Calculated properties

HSE03 run on InGaTe2 in P63mc, sheet, 2 layers finished: computed lowest direct bandgap = 1.514 eV
HSE06@PBE run on MgCdZn2O4 in Cm finished: computed lowest direct bandgap = 2.465 eV
HSEsol run on SnZrS₄ in C2/m, two-dimensional (2D) nanosheet, 2L finished: computed lowest direct bandgap = 1.568 eV
DFT (r2SCAN) run on YScInN3 in I4mm, (110) surface, 4.7 Å film finished: computed lowest direct bandgap = 0.933 eV
PBE0@PBE run on InGaS2 in P-3m1 finished: computed lowest direct bandgap = 2.489 eV
HSE06@PBE run on Al₂Ga₂GeO₈ in C2/m finished: computed lowest direct bandgap = 5.004 eV
DFT (r2SCAN) run on ordered Ga₀.₇₅Al₀.₂₅As in R3m, (112̄0) face, thickness t = 4.0 Å finished: computed lowest direct bandgap = 2.131 eV; vs experiment: Ga0.75Al0.25As (alloy, F-43m): band gap = 1.81 eV (film, 300 K, direct, reflectivity)
PBE+D3(BJ) run on AgP₂SbSe₆ in C2, two-dimensional (2D) nanosheet, 2L finished: computed lowest direct bandgap = 1.363 eV
PBE+D3(BJ) run on BiNaS₂ in R3̄m, (112̄0) face, thickness t = 16.1 Å finished: computed lowest direct bandgap = 1.563 eV; vs experiment: BiNaS2 (alloy, Fm-3m): band gap = 1.4 eV (nanostructure, optical absorption)
r2SCAN+rVV10 run on GeSb₂SeTe₃ in R3m, two-dimensional (2D) nanosheet, 1 monolayer finished: computed lowest direct bandgap = 0.495 eV
rev-vdW-DF2 run on Sn₂AsBr in Pmn2₁, two-dimensional (2D) nanosheet, 2L finished: computed lowest direct bandgap = 0.906 eV
DFT-PBE run on delafossite CuLaO₂ in R3̄m, (112̄0) face, thickness t = 7.6 Å finished: computed lowest direct bandgap = 2.119 eV
HSE06@PBE run on ordered W₀.₅Mo₀.₅STe in Cm finished: computed lowest direct bandgap = 1.500 eV
PBE+D3(BJ) run on hawleyite (CdS), (110) face, thickness t = 10.5 Å finished: computed lowest direct bandgap = 1.533 eV; vs experiment: bulk CdS (sphalerite, F-43m): band gap = 2.42 eV (298 K)
DFT-PBEsol run on AgBiS2 in R-3m, (11-20) surface, 4.0 Å film finished: computed lowest direct bandgap = 1.347 eV
HSE03 run on TiPdSi in F-43m, (110) surface, 8.2 Å film (remark: doubtful: the step to a band edge, which was taken from another method's bands, may not hold here) finished: computed lowest direct bandgap = 0.320 eV
DFT-PBEsol run on CdPbTe₂ in R3̄m, (112̄0) face, thickness t = 4.4 Å finished: computed lowest direct bandgap = 1.377 eV
HSE06@PBE run on PdNa₂C₂ in P3̄m1, (112̄0) face, thickness t = 8.9 Å finished: computed lowest direct bandgap = 1.653 eV; vs experiment: bulk PdNa2C2 (P-3m1): smallest direct gap = 2.09 eV (powder, diffuse reflectance)
PBE+D3(BJ) run on ordered Sb₂S₁.₅Se₁.₅ in Pmc2₁ finished: computed lowest direct bandgap = 0.943 eV; vs experiment: Sb2S1.5Se1.5 (alloy, Pnma): band gap = 1.33 eV (nanostructure, optical absorption)
hybrid DFT (HSE06) run on alpha-quartz GeO₂, (0001) face, thickness t = 5.8 Å finished: computed lowest direct bandgap = 3.500 eV; vs experiment: bulk GeO2 (hexagonal, quartz type, P3121): band gap = 6.6 eV
PBE0@PBE run on ordered BiSbSe₁.₅Te₁.₅ in Cm finished: computed lowest direct bandgap = 1.298 eV
HSE06@PBE run on zinc-blende GaAs in F4̄3m, (110) face, thickness t = 14.3 Å finished: computed lowest direct bandgap = 1.588 eV; vs experiment: bulk GaAs (F-43m): band gap = 1.35 eV (direct)
rev-vdW-DF2 run on GeBi₂Te₄ in R3̄m finished: computed lowest direct bandgap = 0.500 eV; vs experiment: band gap = 0.2 eV (0 K)
DFT-PBE run on SnIrO4 in I41md, (110) surface, 9.3 Å film (remark: doubtful: the gap is so narrow that the bands may be crossed or inverted) finished: computed lowest direct bandgap = 0.195 eV